Crystal & Symmetry & observed & Functional & V/N [Å^3/atom] \\
\hline
tetragonal CsTl2NbTe4 & #121 & - & PBEsol & 37.8 \\
Fe3CoPtNi5 & Pm & - & MACE-MPA-0 (machine-learned potential) & 11.8 \\
V3B2 & P4/mbm & volume = 10.02 Å³/atom (diffraction) & r2SCAN & 9.8 \\
Al6PAs5 & R3 & - & r2SCAN & 22.4 \\
monoclinic InGaAl2N3P & #8 & - & PBEsol & 13.9 \\
orthorhombic Rh3Cu5 & #65 & - & SevenNet-l3i5 (machine-learned potential) & 13.0 \\
cubic RhZnSb & #216 & - & r2SCAN & 18.7 \\
tetragonal Al4Si2SeS & #82 & - & MS-PBEl & 22.9 \\
tetragonal RuNi6Zn & #123 & - & PBEsol & 11.0 \\
Ti5In & Amm2 & - & r2SCAN & 17.9 \\
cubic CsRbLiCdF6 & #216 & - & LDA & 14.4 \\
Y4SnSbSe2 & P2/m & - & HSE06 & 26.9 \\
orthorhombic Mn3Fe5Co & #44 & - & PBEsol & 10.7 \\
tetragonal Ta3In & #123 & - & PBEsol & 18.4 \\
TiSiC2 & R3m & - & r2SCAN & 11.7 \\
CsNa2TaSe3S & Cm & - & MACE-MPA-0 (machine-learned potential) & 33.6 \\
orthorhombic FeCo10Ni & #25 & - & PET-OMat-S (machine-learned potential) & 10.8 \\
hexagonal PtAu & #194 & - & r2SCAN+SOC & 16.3 \\
orthorhombic Mo3Ga4 & #71 & - & r2SCAN & 15.0 \\
tetragonal Pt12Co2Ni & #87 & - & r2SCAN & 14.7 \\
rhombohedral PtAuAg2 & #166 & - & PET-OMat-S (machine-learned potential) & 17.0 \\
Li2SnS2Se & Cmc21 & - & PBEsol & 22.9 \\
orthorhombic Zr3Co & #63 & volume = 19.83 Å³/atom (diffraction) & PBEsol & 19.0 \\
monoclinic Ga4AlBN4Sb2 & #8 & - & r2SCAN+SOC & 14.6 \\
rhombohedral FeRu2B3 & #155 & - & SCAN+rVV10 & 9.3 \\
monoclinic BaAgF6 & #12 & - & r2SCAN & 14.8 \\
orthorhombic V4WRu & #65 & - & r2SCAN & 13.6 \\
trigonal BaZrPd2Sb2 & #164 & - & r2SCAN & 24.9 \\
rhombohedral K2InTiCl6 & #148 & - & r2SCAN & 29.6 \\
PdAg5 & Cmmm & - & r2SCAN+SOC & 16.8 \\
orthorhombic Ti6Ag3Au5 & #38 & - & PBEsol & 16.4 \\
trigonal BaCuTeO6 & #149 & - & r2SCAN & 14.7 \\